Calculated properties

We ran DFT-r2SCAN on Li3Gd2NiSn2 [Pn-3m, #224] and found that its volume is 18.7 Å³/atom. We ran r²SCAN+rVV10 on α-dipotassium ditelluride and found that its volume is 41.9 Å³/atom. Measurements on it find a volume of 43.66 Å³/atom (diffraction). We ran r²SCAN+D4 on rhombohedral germanium monotelluride and found that its volume is 28.0 Å³/atom. In experiments on GeTe (Fm-3m), the volume is 27.27 Å³/atom (diffraction). When Ti6O3Te4I2 [Immm] is calculated with r²SCAN+D4, the volume is 23.2 Å³/atom. We ran DFT-PBE on Ce3HgN [Pm-3m, #221] and found that its volume is 23.7 Å³/atom. When SO2 [Aea2] is calculated with r²SCAN+D4, the volume is 17.4 Å³/atom. When SO2 (Aea2) is measured, the volume is 18.45 Å³/atom (143 K, diffraction). We ran DFT-PBE on La2UBi3 [C2/m, #12] and found that its volume is 35.4 Å³/atom. When DyMnC2 [Amm2] is calculated with DFT-r2SCAN, the volume is 12.7 Å³/atom. We ran DFT-r2SCAN on K4CuO4 [Cm, #8] and found that its volume is 17.7 Å³/atom. When Os2WAl [Fm-3m, #225] is calculated with DFT-r2SCAN, the volume is 14.4 Å³/atom. We ran DFT-r2SCAN on hexagonal MnCoGe [P63/mmc, #194] and found that its volume is 12.7 Å³/atom. We ran r²SCAN+rVV10 on antifluorite dilithium polonide and found that its volume is 24.8 Å³/atom. When BaBi2O2F4 [I4/mmm, #139] is calculated with HSEsol, the volume is 16.0 Å³/atom. When Y2MnSbO7 [Imma, #74] is calculated with r²SCAN+U, the volume is 12.2 Å³/atom. We ran r²SCAN+U+rVV10 on Li5Mn3O8 [C2/m, #12] and found that its volume is 8.4 Å³/atom. We ran DFT-r2SCAN on BaCu2Zn3 [Cmcm, #63] and found that its volume is 18.5 Å³/atom. We ran DFT-r2SCAN on LiRaSF [Cmcm] and found that its volume is 20.7 Å³/atom. We ran DFT-r2SCAN on CsAlGeSi4 [P42/mmc, #131] and found that its volume is 23.9 Å³/atom. We ran DFT-r2SCAN on EuIrSb [I41md, #109] and found that its volume is 25.3 Å³/atom. When B8 manganese monoxide is calculated with DFT-r2SCAN, the volume is 10.8 Å³/atom. In the lab, MnO (Fm-3m) shows a volume of 10.99 Å³/atom (diffraction). We ran DFT-r2SCAN on Li2PtAl [Fm-3m] and found that its volume is 13.0 Å³/atom. In experiments on Li2PtAl (F-43m), the volume is 13.47 Å³/atom (diffraction). When Cs2Co2O5 [R-3m, #166] is calculated with r²SCAN+rVV10, the volume is 18.3 Å³/atom. We ran r²SCAN+rVV10 on NaSn2As2 [R-3m, #166] and found that its volume is 25.4 Å³/atom. In the lab, NaSn2As2 (R-3m) shows a volume of 25.55 Å³/atom (diffraction). We ran r²SCANh on MgZn2Be2Se5 [C2, #5] and found that its volume is 20.9 Å³/atom.